First-principles data

crystal & space group & system & expt. & theory & remark & result \\
\hline
SrPbO2 & #59 & - & - & DD-r2SCANH & - & theoretical minimum direct band gap 2.855 eV \\
zincblende aluminum phosphide & #216 & - & electronic permittivity = 7.6 (cubic), refractive index = 3 (zincblende, 300 K) & r²SCAN & - & direction-averaged optical dielectric constant 7.324; zero-frequency electronic refractive index (directional average) 2.706; signed birefringence (nε − nω) 0.000 \\
Pb3Sn2CdTe6 & #12 & - & - & r²SCAN & - & average Cd-site bond length (6 nearest neighbors) 3.100 Å \\
ordered Ta0.5Nb0.5W0.5Mo1.5 & #6 & using the TaNbWRu3 cell parameters & - & HSE06 & - & N(E) within ~0.2 eV of EF 0.402 states/eV per atom \\
ordered Sr0.5Ca0.5CdSn & #156 & - & - & PBEsol & - & N(E) within ~0.2 eV of EF 0.120 states/eV per atom; Hill shear modulus 31.97 GPa; aggregate Young's modulus Y (VRH) 77.82 GPa; C11 95.98 GPa; C12 39.33 GPa; C13 22.67 GPa \\
Sr2Zn2In2GaSn3 & #5 & - & - & PET-OMat-S (machine-learned potential) & without LO-TO splitting & highest-frequency Γ mode without LO–TO splitting 186 cm-1 \\
Ba2OsBiO6 & #148 & - & - & r²SCAN & not the ground state & V/N 15.4 Å³ per atom \\
Sr3Ga2O6 & #139 & - & - & WC & - & me* 0.32 mₑ \\
KLi2P & #59 & - & - & PBEsol & - & lowest ω_opt(Γ) (< 0 if imaginary) 80.18 cm-1 \\
HgZnSe2 & Pmn21 & - & - & PBEsol & - & lowest ω_opt(Γ) (< 0 if imaginary) 22.16 cm-1; directionally averaged lattice thermal conductivity κL at 300 K 1.664 W m-1 K-1; isotropic average of the lattice thermal conductivity tensor at 300 K in the absence of isotopic disorder 1.676 W m-1 K-1 \\
MoP & P63/mmc & - & - & r²SCAN & - & E_f -0.64 eV/atom \\
GaIn2BP4 & #38 & - & - & HSE06 & - & V/N 20.4 Å³ per atom \\
In2Al3GaAs4P2 & Cm & - & - & LDA & - & V/N 23.2 Å³ per atom \\
NaLi2LaSb2 & P-3m1 & - & - & PET-OMat-S (machine-learned potential) & - & lowest ω_opt(Γ) (< 0 if imaginary) 86.14 cm-1; directionally averaged lattice thermal conductivity κL at 300 K 2.761 W m-1 K-1; lattice thermal conductivity perpendicular to the c axis at 300 K 3.149 W m-1 K-1; κph ∥ c at 300 K 1.986 W m-1 K-1; isotropic average of the lattice thermal conductivity tensor at 300 K in the absence of isotopic disorder 2.784 W m-1 K-1 \\
2H-NbSe2 & P63/mmc & - & - & SCAN+rVV10 & - & N(E) within ~0.2 eV of EF 0.914 states/eV per atom \\
tetragonal bismuth oxybromide & #129 & - & volume = 20.64 Å³/atom (diffraction) & r2SCAN+D3(BJ)-ATM & - & V/N 21.2 Å³ per atom \\